PBEsol predicts that cubic Sn2K2O3 (+1.6% biaxial strain in the (111) plane) has a theoretical smallest direct gap of 1.182 eV.
PET-OMAD-S (machine-learned potential) predicts that trigonal HfTaC2 (P-3m1) has a lowest optical phonon at the zone centre (negative if imaginary) of 85.68 cm⁻¹.
PET-OMat-S (machine-learned potential) predicts that tetragonal AlGa3As4 (P-4m2) (+1% biaxial strain in the (001) plane) has a lowest optical phonon at the zone centre (negative if imaginary) of 65.86 cm⁻¹.
WC predicts that In2Al2NAs3 (Pm) (-2.4% uniaxial strain along [100]) has a volume of 21 Å³/atom.
PBEsol gives rhombohedral BiTi2LaO6 (R32) (-0.8% biaxial strain in the (0001) plane) a density of states within about 0.2 eV of the Fermi level of 0.440 states/eV per atom, an energy relative to the unstrained cell of 1.228 meV/atom and a mean in-plane stress, positive in tension of -1.701 GPa.
PBE gives monoclinic WHfO4 (Pc) a lattice constant a of 5.207 Å, a lattice constant b of 4.927 Å, a lattice constant c of 5.533 Å, a density of 10.09 g/cm³, a mean distance to the nearest neighbour of 1.992 Å and a β of the conventional cell of 98.75 °.
PBEsol gives tetragonal CuPt (P4mm) (-3% uniaxial strain along [100]) a density of states within about 0.2 eV of the Fermi level of 0.752 states/eV per atom.
PBE predicts that hexagonal SnAg (P-6m2) has a density of states within about 0.2 eV of the Fermi level of 0.362 states/eV per atom and a mean Fermi velocity of 11.72 10⁵ m/s.
PBE+D3(BJ) predicts that Ga2TeSe (P63mc) (+3% biaxial strain in the (0001) plane) has a strain normal to the (0001) plane of -1.856 %.
mBJ predicts that cubic perovskite calcium manganite (at 2.5 GPa) has a largest spin moment on one atom of 2.450 μB. As measured, CaMnO3 (perovskite, Pnma) at ambient pressure has an ordered moment of 2.7 μB (for Mn, 97% of Mn as Mn4+).
LAK gives orthorhombic WSb2 (Fdd2) a density of states within about 0.4 eV of the Fermi level of 0.523 states/eV per atom.
BLYP predicts that a two-dimensional structure of SnS (tin monosulfide) (+0.75% biaxial strain in its plane) has an electron affinity of 2.8 eV.
PET-OMAD-S+D3(BJ) (machine-learned potential) predicts that Bi2Sb2Se3Te3 (R3m) (+1% uniaxial strain along [11-20]) has an energy relative to the unstrained cell of 0.309 meV/atom and a uniaxial stress, positive in tension of 0.361 GPa.
PBEsol predicts that AlTaO4 (C2/c) (+2.25% biaxial strain in the (001) plane, other dimensions held) has a theoretical smallest direct gap of 3.238 eV.
SevenNet-l3i5 (machine-learned potential) gives monoclinic MgSr2B2O6 (C2/m) a volume of 12 Å³/atom. Experiment gives it a volume of 11.35 Å³/atom (113 K, diffraction).
PBE predicts that a two-dimensional structure of WSSe has a mean in-plane Young's modulus of the sheet of 129.6 N/m.